DFT results

ordered CdPbSe$_{1.5}$Te$_{0.5}$ in P3m1, lattice parameters set to Cd$_2$Hg$_2$Se$_3$Te values
functional: HSE06
calculated lowest direct band-gap energy E$_{dir}$: 2.051 eV
median optical transition energy: 5.034 eV

BaCu$_2$GeS$_4$ in I222
functional: PBEsol+D3
calculated lowest direct band-gap energy E$_{dir}$: 0.319 eV
experiment: BaCu2GeS4 (P3121): band gap = 2.47 eV (powder)

ordered Zn$_{0.75}$Hg$_{0.25}$Se in Pmm2
functional: HSEsol
calculated lowest direct band-gap energy E$_{dir}$: 1.435 eV

Ca2ZnO2I2 in C2/m
functional: HSE06
calculated lowest direct band-gap energy E$_{dir}$: 4.308 eV
median optical transition energy: 7.692 eV

SnS2 in Fd-3m, at 2 GPa
functional: MN15-L
calculated lowest direct band-gap energy E$_{dir}$: 2.001 eV
experiment: SnS2 (P-3m1) at ambient pressure: smallest direct gap = 2.88 eV (optical measurement)

AgGaCl$_3$Br in P1
functional: PBEsol+D3(BJ)
calculated lowest direct band-gap energy E$_{dir}$: 3.037 eV

chalcopyrite cadmium tin diphosphide in I$\bar{4}$2d, (100)-plane biaxial strain: +2%
functional: LDA
remark: doubtful: the gap is so narrow that the bands may be crossed or inverted
calculated lowest direct band-gap energy E$_{dir}$: 0.086 eV
experiment: unstrained CdSnP2 (I-42d): band gap = 1.17 eV

Ag2AlInSTe3 in P1
functional: HSE06
calculated lowest direct band-gap energy E$_{dir}$: 1.585 eV
orientationally averaged effective hole mass (harmonic average): 0.323 m_0